Simulation summary

| formula | space group | case | measured | method | result |
|---|---|---|---|---|---|
| tetragonal Hf2NbN3 | I4/mmm | +2.4% [001] uniaxial strain | - | r2SCAN | mean ε_trans -0.358 % |
| hexagonal HfW4C5 | P-6m2 | - | - | LDA | density of states N(E) averaged over approximately E_F ± 0.2 eV 0.364 states/eV per atom |
| Pd8In3Bi | P-6m2 | - | - | AM05 | density of states N(E) averaged over approximately E_F ± 0.4 eV 0.460 states/eV per atom |
| monoclinic Cu2InAlO4 | C2/m | - | - | PBE | electron effective mass 0.50 m_e |
| trigonal MgZnO2 | P3m1 | - | MgZnO2 (alloy, P63mc): band gap = 4.5 eV (film) | HSE06@PBE | calculated E_gap 3.46 eV |
| tetragonal SrCaRu2O6 | I-42m | - | - | MACE-MPA-0 (machine-learned potential) | heat of formation -1.92 eV per atom |
| cubic In | I-43m | - | In (I4/mmm): volume = 25.49 Å³/atom (diffraction) | PBE | volume per atom 27.9 Å³/atom |
| trigonal CdHgS2 | P3m1 | under uniaxial strain of +2% in the [0001] direction, other dimensions fixed | - | PBEsol | strain energy E_s 2.593 meV atom⁻¹; uniaxial stress σ (positive in tension) 1.851 GPa |